DFT results

Task: estimate the r²SCAN result for Sn4Rh (space group I41/acd).
Answer: bulk modulus 74 GPa

Q: What does r2SCAN+rVV10, against HSE06's band edges give for H at an interstitial site in Be4CdTe5 (space group I-4)?
A: The position of the defect's donor level below E_CBM is 1.94 eV, the EA − EV is 0.91 eV, the depth of the deepest CTL from the closest band edge is 0.91 eV and the formation energy of H_i⁺ at the VBM is 1.27 eV.

Q: What does r²SCAN give for Ni3Co2P3 (space group I4/mmm)?
A: The volume per atom is 12.4 Å^3/atom.

Q: What does the study of adsorption in HSE06+D4 (starting from r2SCAN's structures) give for the (001) surface plane of Pt4Ni2Si3 (space group I4/mmm)?
A: The H adsorption energy (HSE06+D4) is -0.45 eV, the S adsorption energy (HSE06+D4) is -0.64 eV and the ΔE_H* − ΔE_S* at the HSE06-D4 level is 0.19 eV.

Q: What does r²SCAN give for NiRuAl2 (space group Fm-3m)?
A: The Fermi velocity (RMS average) is 5.36 10⁵ m/s, the plasma frequency along the a axis is 4.94 eV, the b-axis plasma energy ħω_p is 4.94 eV and the plasma energy along the c direction is 4.94 eV.

Q: What does HSE06 give for PbFCl-type lanthanum fluorosulfide?
A: The computed direct band gap is 2.41 eV and the computed energy gap including spin-orbit interaction is 2.34 eV.
As measured, it has a band gap of 2.8 eV (optical absorption edge) and an optical gap of 2.8 eV (at an unstated temperature).

Q: What does r²SCAN give for the (221) surface plane of Al6Co (space group Cmcm) (no spin)?
A: The specific surface energy is 1.04 J m⁻².

Q: What does r2SCAN+rVV10 give for the (100) surface plane of YAgCs2Br4Cl2 (space group I4/mmm)?
A: The specific surface energy is 0.30 J m⁻².